Calculations on rhombohedral O₆TiY₂Zn in R-3, No. 148 with HSE06 yield a volume of 11.6 Å³/atom.
Calculations on trigonal S₆Sn₃Te₂Ti in P3m1, No. 156 with optB88-vdW yield a volume of 25.1 Å³/atom.
With r2SCAN, we obtain for orthorhombic F₄Pd in Fdd2, No. 43 (ε_biax = +0.8% in the (001) plane) a volume of 12.6 Å³/atom. When unstrained F4Pd (Fdd2) is measured, the volume is 12.57 Å³/atom (diffraction).
With PBEsol, we obtain for cubic CsN₂P in Fd-3m, No. 227 a volume of 13.7 Å³/atom.
Calculations on cubic AuSbSr₂ in Fm-3m, No. 225 with PBEsol yield a volume of 29.2 Å³/atom.
With r2SCAN, we obtain for tetragonal GeSi₇ in P-4m2, No. 115 (ε_biax = +1.5% in the (001) plane) a volume of 20.8 Å³/atom.
With r2SCAN, we obtain for L12 AgPt₃ a volume of 15.6 Å³/atom. As measured, AgPt3 (Pm-3m) has a volume of 14.83 Å³/atom (diffraction).
Calculations on tetragonal O₁₀Sr₄Ti₃ in I4/mmm, No. 139 (ε_biax = +1.6% in the (110) plane) with r2SCAN yield a volume of 12.9 Å³/atom.
Calculations on La3AlO in P4/mmm with MACE-MPA-0 (machine-learned potential) yield a volume of 24.4 Å³/atom.
Calculations on tetragonal Si₄TiW in P4/nmm, No. 129 with HSE03 yield a volume of 13.7 Å³/atom.
Calculations on tetragonal Mg₂P₄SiSn in I-4, No. 82 with PBEsol yield a volume of 22.7 Å³/atom.
Calculations on tetragonal CaGeIr₂Si in I4mm, No. 107 with PBEsol yield a volume of 17.0 Å³/atom.
With PBEsol, we obtain for tetragonal N₂PRb in I4/mcm, No. 140 a volume of 20.1 Å³/atom.
Calculations on orthorhombic CN₃Ti₂V₂ in Cmmm, No. 65 with r²SCAN+rVV10 yield a volume of 9.1 Å³/atom.
With MACE-MPA-0 (machine-learned potential), we obtain for orthorhombic AlGa₂Mn₆Si₃ in Immm, No. 71 a volume of 12.6 Å³/atom.
Calculations on rhombohedral Al₆As₅GaP₂ in R3m, No. 160 with WC yield a volume of 22.4 Å³/atom.
Calculations on La4C4S3O in Cm with r2SCAN yield a volume of 21.8 Å³/atom.
Calculations on Co4Ni2AlIn5 in I4/mmm with PET-OMat-S (machine-learned potential) yield a volume of 14.8 Å³/atom.
Calculations on orthorhombic C₆Ge₅W in C222, No. 21 with PET-OMat-S (machine-learned potential) yield a volume of 12.6 Å³/atom.
Calculations on Nb3Rh in Pm-3n (+1.5% biaxial strain in the (001) plane) with PBEsol yield a volume of 17.0 Å³/atom. As measured, unstrained Nb3Rh (Pm-3n) has a volume of 16.73 Å³/atom (diffraction).
Calculations on tetragonal Cl₄Cs₂F₂Ge in I4/mmm, No. 139 (under 1 GPa) with r2SCAN yield a volume of 26.5 Å³/atom.
With LDA, we obtain for monoclinic ClLaO₃Se in P2₁/m, No. 11 a volume of 22.5 Å³/atom.
Calculations on tetragonal Ru₃Ta in I4/mmm, No. 139 with HSE06 yield a volume of 14.3 Å³/atom.
With SG4, we obtain for NbWSi2C4 in P3m1 a volume of 11.7 Å³/atom.